According to DFT (PBEsol), ordered Mg0.5Cd0.5 (space group P4/mmm) has a volume per atom of 20.6 Å3/atom. Measurements on Mg0.5Cd0.5 (Pmma) find a volume of 21.31 Å³/atom (diffraction).

At the r2SCAN meta-GGA level, IrCo2NiGa4 (space group R-3m) shows a bulk modulus B of 183 GPa.

According to PET-OMAD-S+D3(BJ) (machine-learned potential), MgHgCdS3 (space group P3m1) has a bulk modulus B of 63 GPa.

According to r2SCAN meta-GGA, InAl5PAs5 (space group P3m1) has a conduction-band effective mass of 0.43 m₀.

According to DD-PBE0, cubic ScPb2TaO6 has a calculated E_g (direct) of 3.884 eV.

At the GAM level, BaPbSnO4 (space group Cmc2_1) shows an E_f of -1.63 eV/atom.

At the DFT (PBEsol) level, MnGe2O5 (space group P-1) (remark: not the ground state) shows a total magnetic moment per atom of 0.62 μB/atom.

At the HSE06 hybrid DFT level, ordered Sc2S0.5Se2.5 (space group C2/m) (+2.4% uniaxial strain along [100]) (remark: doubtful) shows a calculated E_g (direct) of 0.578 eV.